Simulation summary

Au2Ba3Hg2Sb4 in P-3m1 was studied in DFT-PBEsol, where its cell volume per atom equals 30.6 Å3/atom.
L12-ordered CoPt3 was studied in AM05, where its cell volume per atom equals 13.9 Å3/atom. Experiment gives CoPt3 (Pm-3m) a volume of 14.06 Å³/atom (diffraction).